r2SCAN+rVV10 gives tetragonal ScAu4 [I4/m] a calculated bandgap of 0.0 eV.

r2SCAN+rVV10 gives orthorhombic CsLaCdS3 [Cmcm] a calculated bandgap of 3.1 eV.

r2SCAN gives tetragonal Eu2Cu3P4 [P-4m2] a calculated bandgap of 0.0 eV.

GW (G₀W₀@r2SCAN) predicts that 2H-PbI2 (start: r²SCAN) has a calculated bandgap of 3.5 eV. In the lab, it shows a band gap of 2.5 eV.

HSE06 predicts that Li2SnTeO6 [Pnn2] has a calculated bandgap of 4.3 eV. As measured, Li2SnTeO6 (Pnn2) has a band gap of 4.0 eV.

HSE06 gives rhombohedral LiAcTe2 [R-3m] a calculated bandgap of 1.9 eV.

HSE06 predicts that Zn3TeSe2 [P3m1] has a calculated bandgap of 1.6 eV.

HSE06 gives Ba2HfSe4 [I4/mmm] a calculated bandgap of 1.2 eV.

HSE06 gives tetragonal GaSbO4 [I41md] a calculated bandgap of 2.9 eV.

HSE06 predicts that triclinic Tl3GaS3 [P-1] has a calculated bandgap of 1.8 eV.

HSE06 gives monoclinic CdSb2O4 [P21/m] a calculated bandgap of 3.3 eV.

r2SCAN+D4 gives rhombohedral AuThN [R-3m] a calculated bandgap of 0.2 eV.

vdW-DF3-opt2 predicts that hexagonal CsAs4O6I [P6/mmm] has a calculated bandgap of 2.4 eV.

HSE06 gives PbIBr [P-3m1] a calculated bandgap of 3.1 eV.

r2SCAN gives rhombohedral Sr4Pd9Ag4H2 [R-3m] a calculated bandgap of 0.0 eV.

HSE06 gives layered α-LiAlO2 a calculated bandgap of 8.4 eV.